Hf3Ge2 in P4/mbm
functional: r2SCAN
volume: 19 Å³/atom

AlGa2P3 in I-4m2
functional: r2SCAN
volume: 20 Å³/atom

Mn4N3 in I4/mmm
functional: r2SCAN
volume: 10 Å³/atom

GaZnLuO4 in P2/m
functional: r²SCANh
volume: 12 Å³/atom

Pb3P4O13 in P-1
functional: HSE06+D3
volume: 14 Å³/atom
observed: volume 13.81 Å³/atom (diffraction)

Rb2HfSi3O9 in P63/m
functional: HSE06
volume: 15 Å³/atom

dihafnium sulfide (Hf2S) in Pnnm
functional: r2SCAN
volume: 18 Å³/atom

alpha-dineodymium trisulfide
functional: r2SCAN
volume: 24 Å³/atom

TiMnGa2 in P4/mmm
functional: r2SCAN
volume: 15 Å³/atom

Ca2PdCu in P21/m
functional: r2SCAN
volume: 23 Å³/atom

melilite-type MgBa2Ge2O7
functional: r2SCAN
volume: 16 Å³/atom

CoNbTa in Fmmm
functional: PBEsol
volume: 15 Å³/atom

Mg2OS in Pmmn
functional: r2SCAN
volume: 14 Å³/atom

Zr2Hf in P6/mmm
functional: r2SCAN
volume: 23 Å³/atom

Y2MgGa2 in P4/mbm
functional: r2SCAN
volume: 23 Å³/atom

RhTi3C2 in P6_3/mmc
functional: r2SCAN
volume: 12 Å³/atom

AlAg2Sc in Fm-3m
functional: r2SCAN
volume: 18 Å³/atom
observed: volume 17.68 Å³/atom (diffraction)

SbSe2 in P-3m1
functional: r²SCAN+rVV10
volume: 27 Å³/atom

RbAgGeF6 in P312
functional: r²SCAN+rVV10
volume: 18 Å³/atom

ThSiO4 in I41/amd
functional: r²SCAN+rVV10
volume: 13 Å³/atom
observed: volume 13.45 Å³/atom (diffraction)

GaY in Cmcm
functional: r2SCAN
volume: 24 Å³/atom
observed: volume 23.79 Å³/atom (diffraction)

MnY6Te2 in P-62m
functional: r2SCAN
volume: 28 Å³/atom

Bi2Pt2Cs in C2/m
functional: r²SCAN+rVV10
volume: 30 Å³/atom

MnCoLiO4 in P4_122
functional: r2SCAN
volume: 9 Å³/atom